Computed values

Calculations on Heusler Ni2NbGa (space group Fm-3m) with PBE0 yield a lattice constant a of 5.926 Å. Experiment gives it a = 5.956 Å (experimental value quoted from Waki et al.).
With LDA, we obtain for β-NaFeO2-type LiGaSe₂ a volume of 22 Å³ per atom. In experiments on LiGaSe2 (Pna21), the volume is 22.98 Å³/atom (diffraction).
With optB86b-vdW, we obtain for KYbW₂O₈ (space group No. 15) a spin moment of Yb of 0.82 μB.
Calculations on orthorhombic Ta₃N₅ with revPBE+D3 (remark: without LO-TO splitting) yield a highest zone-center phonon frequency of 893 cm⁻¹. In the lab, Ta3N5 (orthorhombic Ta3N5, Cmcm) shows a highest zone-centre phonon of 910 cm⁻¹ (film, 300 K, Raman spectroscopy).
Calculations on RbClO3 (space group R3m) with HSE yield a formation energy of -0.7 eV per atom. Experimentally, RbClO3 (R3m) has a formation enthalpy of -392.3 kJ/mol, or -0.8132 eV/atom (298.15 K).
Calculations on NbS₂Cl₂ (space group No. 12) with HSE (remark: it relaxed far from the starting structure) yield a volume of 26 Å³ per atom. Experiment gives it a volume of 21.90 Å³/atom (diffraction).
Calculations on chalcopyrite AgGaSe₂ (with r2SCAN cell and atomic positions) with LC-ωPBE yield a calculated least direct gap of 5.91 eV. Measurements on it find a band gap of 1.8 eV (chalcopyrite, 298 K).
With HSEsol, we obtain for LaCuOSe (space group No. 129) a formation energy of -2.2 eV per atom.
With PBE0, we obtain for BaTe₄O₉ (space group No. 15) a lattice constant a of 19.977 Å, a lattice constant b of 4.568 Å, a lattice constant c of 23.238 Å and a cell angle β of 112.93 degrees.
Calculations on Pb (space group No. 225) with rev-vdW-DF2 yield an isotropic shear modulus of 11.9 GPa, an isotropic Young's modulus of 32.7 GPa, an isotropic Poisson's ratio of 0.373, an elastic constant C11 of 51.1 GPa, an elastic constant C12 of 39.1 GPa and an elastic constant C13 of 39.1 GPa. In experiments on Pb (Fm-3m), the shear modulus is 5.4 GPa, the Young's modulus is 16 GPa, the Poisson's ratio is 0.45 (298 K), the C11 is 48 GPa (fcc, single crystal) and the C12 is 39.2 GPa (fcc).
With HSE, we obtain for Ca₂Mg₅Si₈O₂₂(OH)₂ (space group No. 12) a formation energy of -2.9 eV per atom. Measurements on Ca2Mg5Si8O22(OH)2 (C2/m) find a formation enthalpy of -12359 kJ/mol (tremolite, 298 K).
Calculations on olivine Cd₂GeO₄ (with r2SCAN cell and atomic positions) with CAM-B3LYP yield a calculated band gap of 5.8 eV. In experiments on it, the band gap is 3.15 eV (indirect).
With LC-ωPBE, we obtain for CsYCdSe3 (space group Cmcm) (on the r2SCAN+rVV10 structure) a calculated least direct gap of 7.78 eV. In experiments on it, the optical gap is 2.54 eV (for light along the 11.1 Å axis, at an unstated temperature, by optical absorption, on a single crystal).
With B3LYP, we obtain for rock-salt CrN a volume of 9 Å³ per atom. Experiment gives it a volume of 8.92 Å³/atom (diffraction).
Calculations on calcite-type MnCO₃ with optB86b-vdW (remark: in its own antiferromagnetic order) yield a net magnetic moment of 0.0 μB per atom.
With r2SCAN+D4, we obtain for chalcopyrite AgGaTe₂ a formation energy of -0.3 eV per atom. As measured, it has a formation enthalpy of -0.3633 eV/atom.